First-principles data

Q: What does PBEsol give for GaAlP2 (P-4m2) (+1.5% uniaxial strain along [001])?
A: The static k value is 11.7.

Task: estimate the PBEsol result for KSr2AsCl2 (P-6m2) (remark: doubtful).
Answer: static k value 13.0

Task: estimate the PBE result for rhombohedral MgZnO2 (R3m) (-0.8% biaxial strain in the (0001) plane).
Answer: static k value 7.7

Task: estimate the PBE+D3(BJ) result for 2H-WSe2 (P63/mmc).
Answer: static k value 13.3
Measurements on WSe2 (P63/mmc) find a static permittivity of 9 (along c).

Task: estimate the PBEsol result for AlN (F-43m) (+1.5% biaxial strain in the (111) plane).
Answer: static k value 8.7
Measurements on AlN (F-43m) find a static permittivity of 8.07 (film, from the ellipsometric dielectric function).

Q: What does PBEsol give for monoclinic La2Si2O7 (P2_1/m) (+1% biaxial strain in the (001) plane)?
A: The static k value is 11.4.

Q: What does PBEsol give for rhombohedral CsNbF6 (R-3)?
A: The static k value is 6.8.

Task: estimate the LDA result for cubic SnHfO4 (F-43m).
Answer: static k value 3.9

Task: estimate the LDA result for rhombohedral MgZnSi2O6 (R3).
Answer: static k value 10.6

Q: What does r²SCAN give for orthorhombic NaMgF3 (Pnma) (+0.75% biaxial strain in the (001) plane)?
A: The static k value is 6.9.

Task: estimate the PBE result for tetragonal La2O2Te (I4/mmm) (+1% biaxial strain in the (001) plane) (remark: doubtful).
Answer: static k value 26.0

Q: What does PBEsol give for wurtzite MgS (+0.8% biaxial strain in the (0001) plane)?
A: The static k value is 6.8.
Measurements on unstrained MgS (rock salt, Fm-3m) find a static permittivity of 11.

Q: What does PBEsol give for wurtzite MgTe (P63mc) (started as wurtzite)?
A: The static k value is 8.0.
When MgTe (P63mc) is measured, the static permittivity is 6.1 (β, wurtzite).

Task: estimate the PBE result for YAl2N3 (P-3m1).
Answer: static k value 38.9

Task: estimate the PBE result for cubic CsO4Cl.
Answer: static k value 5.6

Q: What does PBE give for periclase (MgO) (+1.6% biaxial strain in the (111) plane)?
A: The static k value is 11.7.
As measured, unstrained MgO (Fm-3m) has a static permittivity of 9.7 (298 K).

Q: What does PBE give for tetragonal Cs3RbPt2Cl12 (P-4m2) (+4.5% shear strain between [001] and [100])?
A: The static k value is 6.6.

Q: What does PBE give for orthorhombic CaF2 (Pmc2_1) (+1.12% shear strain between [100] and [010])?
A: The static k value is 9.1.
Measurements on unstrained CaF2 (cubic, Fm-3m) find a static permittivity of 6.81 (single crystal, 300 K).

Task: estimate the PBEsol result for KMgHBr2 (Pmmm) (on the lattice of RbMgHBr2).
Answer: static k value 11.2

Q: What does PBE+D3(BJ) give for trigonal Mo2SSe3 (P3m1) (remark: doubtful)?
A: The static k value is 14.5.

Q: What does PBE give for CdHgZn2S4 (P3m1) (-1% biaxial strain in the (0001) plane) (remark: doubtful)?
A: The static k value is 12.2.

Q: What does PBEsol give for tetragonal SrMg2N2 (P4mm) (-1.5% uniaxial strain along [100])?
A: The static k value is 21.9.

Q: What does PBE give for GaAl2As3 (I-4m2) (+1% biaxial strain in the (001) plane) (remark: doubtful)?
A: The static k value is 13.4.

Q: What does PBEsol give for alpha-NaH2N (+3% uniaxial strain along [001])?
A: The static k value is 5.4.